Calculated properties

According to SCAN, TiSi (Cmmm) (+1% biaxial strain in the (001) plane) has a calculated band-gap energy of 0.00 eV. When unstrained TiSi (Pnma) is measured, the band gap is 0 eV (metallic, no gap).
According to GGA-PBE, Cd5 Se1 Te4 (C2/m) has an average of the 6 shortest interatomic distances from the Cd site of 3.036 Å.
At the PET-OMat-S (machine-learned potential) level, Al1 Ga1 In2 P4 (P-4m2) (biaxial ε_∥ = -0.5%, (001) plane) shows an E_strain of 0.384 meV atom⁻¹ and an average in-plane normal stress (+ tensile, − compressive) of -0.526 GPa.
According to r²SCAN, Mo1 N2 W1 (Pmc21) (under biaxial strain of +3% in the (100) plane, other dimensions fixed) has a mean nearest-neighbor separation of 2.194 Å, a distance from molybdenum to the closest atom in its first coordination shell of 2.226 Å and a longest Mo–neighbour distance in the first coordination sphere of 2.328 Å.
According to PBE+U, cuprite Cu2O (under uniaxial strain of -1.5% in the [111] direction) has an average volume per atom of 13.8 Å3/atom. When unstrained Cu2O (Pn-3m) is measured, the volume is 12.97 Å³/atom (diffraction).
At the SevenNet-0 (machine-learned potential) level, O4 Si1 Zr1 (F-43m) shows a lowest optical-branch frequency at the BZ center (negative for an imaginary mode) of 51.11 cm-1.
At the rev-vdW-DF2 level, Ga1 Ge2 Sb1 Te5 (P3m1) (under biaxial strain of +1% in the (0001) plane, other dimensions fixed) (remark: doubtful) shows a DOS near E_F (about ±0.2 eV) of 0.266 states/eV per atom.
At the WC level, Ba1 Ca2 Pb1 Se1 (P4/mmm) shows a bulk elastic modulus of 33 GPa.
According to GGA-PBEsol, Nb2 O8 Ta1 V1 (Pm) has a heat of formation of -2.65 eV/atom.
At the GGA-PBE level, O4 Ta1 V1 (Cmmm) (cell parameters taken from TaNbO4) shows a DOS near E_F (about ±0.2 eV) of 0.429 states/eV per atom, a spin polarisation of the electronic states near the Fermi level of 82.15 % and a largest atomic spin magnetic moment of 1.705 Bohr magnetons.
At the LDA level, Sr2ZrRuO6 (P4/mcc) shows a heat of formation of -2.95 eV/atom.
At the LAK level, Pd2 Se1 Te1 (P-6m2) shows a DOS near E_F (about ±0.2 eV) of 0.524 states/eV per atom.
According to LAK, Al3 P8 V3 (R3) has a DOS near E_F (about ±0.4 eV) of 0.253 states/eV per atom, a spin polarisation of the electronic states near the Fermi level of 91.32 % and a largest atomic spin magnetic moment of 2.295 Bohr magnetons.
At the PBE+D3(BJ) level, Nb1 S3 Se1 W1 (P3m1) (biaxial ε_∥ = +1.2%, (0001) plane) shows a lattice constant a of 3.296 Å, a unit-cell parameter c of 12.07 Å, a volumetric mass density of 6.609 g/cm3, a mean nearest-neighbor separation of 2.464 Å, a distance from selenium to the closest atom in its first coordination shell of 2.547 Å and a longest Se–neighbour distance in the first coordination sphere of 2.547 Å.
According to MACE-MPA-0 (machine-learned potential), zinc-blende CuCl (F-43m) (+2% uniaxial strain along [001]) has a lowest optical-branch frequency at the BZ center (negative for an imaginary mode) of 139.8 cm-1.
According to rev-vdW-DF2, C2 Si1 Sn3 (P3m1) has a DOS near E_F (about ±0.2 eV) of 0.320 states/eV per atom.